Q: What does DFT (PBE) give for Mn<sub>2</sub>HfTiO<sub>6</sub> (space group R3)?
A: The largest local spin magnetic moment μ<sub>spin</sub> is 4.293 Bohr magnetons.

Task: estimate the rev-vdW-DF2 result for CrFeCl<sub>3</sub>Br<sub>3</sub> (space group R3).
Answer: largest local spin magnetic moment μ<sub>spin</sub> 3.703 Bohr magnetons

Task: estimate the DFT (PBE) result for Cs<sub>2</sub>Fe<sub>2</sub>Cl<sub>3</sub>I<sub>3</sub> (space group Cm).
Answer: largest local spin magnetic moment μ<sub>spin</sub> 3.360 Bohr magnetons

Q: What does DFT (r2SCAN) give for Cs<sub>4</sub>Fe<sub>3</sub>HgF<sub>12</sub> (space group R-3m)?
A: The largest local spin magnetic moment μ<sub>spin</sub> is 4.060 Bohr magnetons.

Q: What does LDA+U give for Mn<sub>3</sub>TeO<sub>6</sub> (space group R-3) (under biaxial strain of -0.75% in the (11-20) plane) (remark: not the ground state)?
A: The largest local spin magnetic moment μ<sub>spin</sub> is 4.498 Bohr magnetons.

Q: What does hybrid DFT (HSE06) give for Ba<sub>2</sub>MnMoO<sub>6</sub> (space group Fm-3m) (under biaxial strain of +1.5% in the (001) plane)?
A: The largest local spin magnetic moment μ<sub>spin</sub> is 4.443 Bohr magnetons.
Measurements on Ba2MnMoO6 (Fm-3m) find an ordered moment of 3.87 μB (for Mn, in a non-collinear model, at 1.5 K, by neutron diffraction, on a powder).

Q: What does r2SCAN+rVV10 give for NiBr2 (space group R-3m) (+2.4% biaxial strain in the (0001) plane)?
A: The largest local spin magnetic moment μ<sub>spin</sub> is 1.517 Bohr magnetons, the energy difference ΔE with respect to the unstrained lattice is 8.775 meV atom⁻¹ and the direction-averaged in-plane stress σ<sub>ip</sub> (positive for tension) is 2.490 GPa.
When unstrained NiBr2 (R-3m) is measured, the ordered moment is 2 μB (for Ni).

Q: What does DFT (r2SCAN) give for CsLi<sub>2</sub>FeO<sub>3</sub> (space group Pmmn)?
A: The largest local spin magnetic moment μ<sub>spin</sub> is 3.910 Bohr magnetons.

Task: estimate the DFT (r2SCAN) result for Li2Fe3SbO8 (space group Cc).
Answer: largest local spin magnetic moment μ<sub>spin</sub> 4.110 Bohr magnetons

Task: estimate the DFT (r2SCAN) result for Na<sub>2</sub>CoSe<sub>2</sub>O<sub>8</sub> (space group C2/c).
Answer: largest local spin magnetic moment μ<sub>spin</sub> 2.720 Bohr magnetons

Task: estimate the PBE+U result for Gd<sub>3</sub>Co<sub>6</sub>Sn<sub>5</sub> (space group Immm).
Answer: largest local spin magnetic moment μ<sub>spin</sub> 6.970 Bohr magnetons

Task: estimate the PBE+U result for Fe<sub>2</sub>TiO<sub>4</sub> (space group I4<sub>1</sub>/amd).
Answer: largest local spin magnetic moment μ<sub>spin</sub> 3.730 Bohr magnetons
Measurements on Fe2TiO4 (phase not stated) find an ordered moment of 4.2 μB (for Fe, 4.2 K).

Q: What does DFT (PBE) give for Cr10In2SnGe3 (space group Fmm2)?
A: The largest local spin magnetic moment μ<sub>spin</sub> is 2.690 Bohr magnetons.

Q: What does PBE0 give for beta-CrPO4 (space group Cmcm) (-1.5% biaxial strain in the (001) plane) (remark: not the ground state)?
A: The largest local spin magnetic moment μ<sub>spin</sub> is 2.891 Bohr magnetons.
When unstrained CrPO4 (Cmcm) is measured, the ordered moment is 2.55 μB (for Cr, 5 K, powder neutron diffraction).

Task: estimate the DFT (PBE) result for Ba<sub>2</sub>CuS<sub>3</sub> (space group P-6) (at 1.5 gigapascals).
Answer: largest local spin magnetic moment μ<sub>spin</sub> 0.323 Bohr magnetons

Q: What does DFT (PBE) give for V<sub>2</sub>Cr<sub>2</sub>W<sub>2</sub>Si<sub>5</sub> (space group Ibam)?
A: The largest local spin magnetic moment μ<sub>spin</sub> is 0.550 Bohr magnetons.

Task: estimate the DFT (PBEsol) result for CsGaRe<sub>2</sub>O<sub>6</sub> (space group P4/mmm) (-3% biaxial strain in (001), no Poisson relaxation) (remark: doubtful).
Answer: largest local spin magnetic moment μ<sub>spin</sub> 0.224 Bohr magnetons and energy difference ΔE with respect to the unstrained lattice 35.17 meV atom⁻¹

Q: What does DFT (LDA) give for NdGeSi (space group Imma) (-4.5% biaxial strain in (001), no Poisson relaxation)?
A: The largest local spin magnetic moment μ<sub>spin</sub> is 3.218 Bohr magnetons.

Task: estimate the hybrid DFT (HSE06) result for PbVSe3 (space group Pm-3m) (remark: not the ground state; doubtful).
Answer: largest local spin magnetic moment μ<sub>spin</sub> 1.799 Bohr magnetons

Q: What does DFT (PBE) give for Co<sub>3</sub>AlB (space group Pm-3m)?
A: The largest local spin magnetic moment μ<sub>spin</sub> is 0.402 Bohr magnetons.

Task: estimate the PBE+U result for Na<sub>4</sub>LuCrO<sub>5</sub> (space group Cmcm).
Answer: largest local spin magnetic moment μ<sub>spin</sub> 2.910 Bohr magnetons

Task: estimate the HSEsol result for a 2D sheet of CrGeTe<sub>3</sub>.
Answer: largest local spin magnetic moment μ<sub>spin</sub> 3.286 Bohr magnetons

Task: estimate the DFT (r2SCAN) result for orthorhombic Ni<sub>3</sub>As<sub>2</sub>O<sub>8</sub>.
Answer: largest local spin magnetic moment μ<sub>spin</sub> 1.690 Bohr magnetons

Task: estimate the vdW-DF-cx result for Rb<sub>2</sub>CuCl<sub>4</sub> (space group Cmce) (under biaxial strain of -1% in the (001) plane).
Answer: largest local spin magnetic moment μ<sub>spin</sub> 0.454 Bohr magnetons